Computed values

[PBEsol] MoNiAl2 (Fm-3m, cubic): cell volume per atom = 13.3 Å³ per atom
[HSE06+D3] hexagonal GaTe, +2.4% uniaxial strain along [1-100], other dimensions held: computed direct gap E_g,dir = 1.246 eV, total energy per atom referenced to zero strain = 3.912 meV/atom, uniaxial stress σ (positive in tension) = 1.727 GPa; vs experiment: GaTe (P63/mmc): smallest direct gap = 1.45 eV (film, optical transmission)
[LDA] CsRb2Cl3 (P-3m1, trigonal): frequency of the lowest Γ-point optical mode (negative values denote imaginary frequencies) = 54.96 1/cm
[PET-MAD-S 1.6 (machine-learned potential)] Mg3Zr2 (R-3m, rhombohedral), +3% biaxial strain in the (0001) plane (remark: without LO-TO splitting): highest-frequency Γ mode without LO–TO splitting = 242 1/cm